DFT results

sodium plumbate [C2/m, #12] (temperature: 300) was studied in Boltzmann equation in PET-MAD, on a structure that the potential relaxed and DFT didn't, where its MLIP-BTE ⟨κ$_{lat}$⟩ at 300 K equals 3.86 W m⁻¹ K⁻¹, its κ$_{L}$ along the highest-κ$_{L}$ direction (BTE, MLIP, 300 K) equals 4.76 W m⁻¹ K⁻¹, its Boltzmann-transport lattice thermal conductivity κ$_{l}$ along the poorest-conducting direction at 300 K from a machine-learned force field equals 2.78 W m⁻¹ K⁻¹, its lattice thermal conductivity anisotropy ratio κ$_{max}$/κ$_{min}$ at 300 K (BTE, machine-learned potential) equals 1.71, its Tr(κ$_{L}$)/3 of the isotope-pure crystal at 300 K from the phonon Boltzmann equation with an ML interatomic potential equals 3.86 W m⁻¹ K⁻¹ and its mean frequency-normalised phonon linewidth at 300 K from MLIP-based Boltzmann transport equals 2.8 %.
Li$_{2}$CuH [R-3m, #166] was studied in r²SCAN, where its resistivity ρ at 300 K equals 11.4 μΩ cm.
Within r²SCAN, Ti$_{3}$In$_{5}$ [Cmmm, #65] is found to have a heat of formation of -0.21 eV per atom.
PtCu$_{2}$Zn [P4/mmm, #123] was studied in r²SCAN, where its total magnetic moment per atom equals 0.00 μB/atom.
Within DFT-LDA, Mo$_{3}$NiB$_{3}$ [Cmcm, #63] is found to have a heat of formation of -0.55 eV per atom.
Ca$_{3}$MgSi$_{2}$ [P2$_{1}$/m, #11] was studied in r²SCAN, where its lightest principal electron mass equals 0.11 m0, its heaviest principal electron mass equals 0.98 m0, its electron effective mass for density of states calculations equals 0.37 m0, its vertical energy gap from the conduction band edge to the next band up equals 1.13 eV, its smallest splitting between the lowest and next conduction bands near the conduction band minimum equals 0.90 eV and its minimum eigenvalue of the hole effective-mass tensor equals 0.21 m0.
Within r²SCAN, Na$_{3}$MoN$_{3}$ [Cc, #9] is found to have a theoretical band gap E$_{g}$ of 1.86 eV.
Within r²SCAN, Ti$_{2}$AlSb$_{3}$ [P-4m2, #115] is found to have a density of 6.64 g/cm³, a formation energy ΔE$_{cp}$ relative to the most competing phases of 57 meV/atom, a crystal binding energy relative to isolated atoms of 3.84 eV per atom and a Fermi-level density of states of 0.43 per eV per atom.
K$_{2}$NaScO$_{3}$ [Cmme, #67] was studied in r2SCAN+rVV10, where its density equals 2.63 g/cm³, its formation energy ΔE$_{cp}$ relative to the most competing phases equals 32 meV/atom and its crystal binding energy relative to isolated atoms equals 4.55 eV per atom.
Na$_{3}$Hg$_{5}$Sb [P6$_{3}$/mcm, #193] was studied in r2SCAN, for the best-conducting or the mean polarisation (remark: above a zero of ε1 at 1.07 eV that is too damped to count), where its ħω_p of the lowest plasmon (most conductive polarisation or polarisation average) equals 9.17 eV.
Within r²SCAN, Na$_{2}$Cu$_{2}$ZnTe$_{3}$ [Imm2, #44] is found to have an atomic volume of 24.3 Å^3/atom.
PbBi$_{6}$O$_{4}$(PO$_{4}$)$_{4}$ [P-1, #2] was studied in r2SCAN+rVV10, where its heat of formation equals -2.00 eV per atom.
Within r²SCAN, Mg2Ga2O5 [P21] is found to have a density of 3.76 g/cm³, a formation energy ΔE$_{cp}$ relative to the most competing phases of 114 meV/atom and a crystal binding energy relative to isolated atoms of 5.00 eV per atom.
Within Boltzmann equation in r2SCAN, zircon-type lutetium orthovanadate [I4$_{1}$/amd, #141] is found to have a lattice thermal conductivity (κ$_{xx}$ + κ$_{yy}$ + κ$_{zz}$)/3 at 300 K in r2SCAN of 6.86 W m⁻¹ K⁻¹. When LuVO4 (I41/amd) is measured, the thermal conductivity is 9.77 W/(m K) (zircon type, along c).
tetragonal CsPb$_{2}$Cl$_{5}$ was studied in r2SCAN+rVV10 (remark: without LO-TO splitting), where its highest phonon wavenumber at q = 0 (without LO–TO splitting) equals 220 cm⁻¹.
Al2O3 [Pna21] was studied in r²SCAN, where its atomic volume equals 9.0 Å^3/atom. In experiments on it, the volume is 9.03 Å³/atom (diffraction).